Calculated properties

SrAl2O4 (P21), on the r2SCAN structure
functional: evGW0
calculated minimum vertical gap between the valence and conduction bands: 7.76 eV
experiment: band gap 6.5 eV

Heusler Rh2MnGe (Fm-3m)
functional: r²SCAN
cohesive energy: 5.08 eV per atom

Cs2CrO4 (Pnma)
functional: r²SCAN
lattice parameter a: 8.453 Å
lattice parameter c: 11.204 Å
experiment: a = 8.363, b = 6.226, c = 11.135 Å (diffraction, on the paper's own axes)

cubic europium difluoride
functional: RPBE
C33: 99.5 GPa
C44: 22.1 GPa
C66: 22.1 GPa
experiment: C44 29.91 GPa (single crystal)

orthorhombic silicon diselenide (Ibam)
functional: revTPSS
remark: it relaxed far from the starting structure
formation energy per atom: -0.50 eV per atom
experiment: formation enthalpy -180 kJ/mol (298 K, thermochemical tables)

chalcopyrite lithium gallium telluride, on the r2SCAN+rVV10 structure
functional: r2SCANh
calculated E_gap: 2.56 eV
experiment: band gap 2.41 eV

3R-silver indium oxide
functional: GGA-PBE
atomic volume: 15.3 Å³ per atom
experiment: volume 14.63 Å³/atom (diffraction)

chalcopyrite CdGeAs2 (I-42d)
functional: r2SCAN+rVV10
modulus of elasticity in shear (isotropic): 30.9 GPa
Young's modulus (isotropic average): 79.8 GPa
effective isotropic Poisson ratio: 0.292
C11: 94.8 GPa
C12: 49.2 GPa
C13: 51.6 GPa
experiment: shear modulus 28 GPa, Young's modulus 76.2 GPa, Poisson's ratio 0.315, C11 98 GPa (single crystal), C12 59.6 GPa (tetragonal, single crystal, 298 K), C13 59.7 GPa (tetragonal, single crystal, 298 K)